Computed values

LiMg6CrO8 [P4/mmm], ion: Cu, by: interstitial, directions: 1; HSE06 (on a learned potential's structures, which DFT didn't relax again where its forces were small, with any size correction from that potential's own relaxations, and in HSE06's lattice); E_m (Cu_i, lowest-barrier path, HSE06): 2.08 eV
MgPd5Ag2 [I4/mmm]; DFT-r2SCAN; net magnetization: 0.00 μ_B/atom
Ag2MgSiS4 [I-42m]; DFT-HSE06; formation energy: -0.76 eV atom⁻¹
Ba3Ru2IrO9 [R-3m]; DFT-r2SCAN; modulus of elasticity in shear: 47 GPa; Young's modulus E: 125 GPa
Nb6AuIn [P4/mmm]; DFT-r2SCAN; surface energy γ of the lowest-energy face in its most stable termination: 0.91 J/m^2; Φ (lowest-energy face, lowest-energy termination): 3.77 eV
MoAl4 [Cm], (11-1) facet; DFT-r2SCAN; surface energy: 1.57 J/m^2
SbAs3Se6 [P21/m]; r2SCAN+rVV10; theoretical electronic band gap: 0.63 eV
CaAgBi2 [P4/nmm]; r2SCAN+rVV10; formation energy: -0.44 eV atom⁻¹
Na6MgTi3Si2O8(PO4)4 [P1]; r2SCAN+rVV10; theoretical electronic band gap: 3.12 eV
Sr2MgTi3O9 [P4/mmm]; DFT-HSE06; theoretical smallest direct gap: 3.80 eV; theoretical band-gap energy (incl. SOC): 3.37 eV
Mn4FeGa [Cmmm]; DFT-r2SCAN; modulus of elasticity in shear: 63 GPa; Young's modulus E: 148 GPa
chalcopyrite CdSiP2; DFT-r2SCAN; theoretical density: 3.96 g/cm^3; energy relative to competing phases: -114 meV per atom; crystal binding energy relative to isolated atoms: 3.42 eV atom⁻¹ [measured: density = 4 g/cm³ (chalcopyrite)]
Ga2Si2O7 [C2/c]; DFT-r2SCAN; hole polaron level above the VBM: 2.38 eV; self-trapped hole (STH) binding energy: 0.95 eV
LiSi [I41/a]; DFT-r2SCAN; average volume per atom: 15.6 A^3/atom [measured: volume = 15.70 Å³/atom (293 K, diffraction)]
Ca8Y7Bi8InSe32 [C2/m]; HSEsol; formation energy: -1.46 eV atom⁻¹
Zr4PdCu3 [Cm], (001) facet; DFT-r2SCAN; surface energy: 1.63 J/m^2
HfMoP [P-62m]; DFT-r2SCAN; net magnetization: 0.00 μ_B/atom
Nb2Sn [I4/mmm], (103) facet; DFT-r2SCAN; surface energy: 1.79 J/m^2
LaAgSb2 [P4/nmm], (112) facet; r2SCAN+rVV10; surface energy: 0.94 J/m^2
RbCuThTe3 [Cmcm]; r2SCAN+rVV10; net magnetization: 0.00 μ_B/atom
SrAuP [P63/mmc]; DFT-HSE06; theoretical electronic band gap: 0.00 eV
LiNdTiO4 [P4/nmm]; DFT-r2SCAN; theoretical density: 5.22 g/cm^3; energy relative to competing phases: 15 meV per atom
Ca2Sn2As3P [C2], (101) facet; r2SCAN+rVV10; surface energy: 0.64 J/m^2
Ca3Au2Bi2 [Cmmm]; DFT-r2SCAN; formation energy: -0.86 eV atom⁻¹
AuZn15Sn16Sb32 [P-4]; DFT-PBEsol; modulus of elasticity in shear: 22 GPa; Young's modulus E: 56 GPa
MgTe [F-43m]; DFT-r2SCAN; m*_DOS,e: 0.20 mₑ; density of states effective mass of holes m_dh: 3.51 mₑ; minimum energy separation to the next conduction band for states near the CBM: 2.75 eV; effective electron mass m_n* in the direction of lowest mass: 0.21 mₑ; electron effective mass in the heaviest direction: 0.21 mₑ; magnitude of the exchange splitting of the conduction band edge: 0.00 eV
ZrWO4 [P-1], (1-11) surface, against: TiO2; r2SCAN+rVV10; semilocal IP: 4.85 eV; depth of the conduction band minimum below the vacuum level in semilocal DFT: 4.08 eV
GdHg5 [Cmmm]; DFT-r2SCAN; formation energy: -0.27 eV atom⁻¹
WC-type NbN; DFT-r2SCAN; theoretical density: 8.17 g/cm^3; energy relative to competing phases: 6 meV per atom; crystal binding energy relative to isolated atoms: 6.94 eV atom⁻¹; density of states at the Fermi energy: 0.08 per eV per atom [measured: NbN (hexagonal): density = 8.43 g/cm³; NbN (phase not stated): cohesive energy = 347 kcal/mol]
Cd11Zn4PtTe16 [I-42m]; r2SCAN+rVV10; K_0: 45 GPa
Bi3In4S10 [P-1]; r2SCAN+rVV10; net magnetization: 0.00 μ_B/atom
SrAlSiN3 [P21]; DFT-HSE06; theoretical smallest direct gap: 4.75 eV; theoretical band-gap energy (incl. SOC): 4.61 eV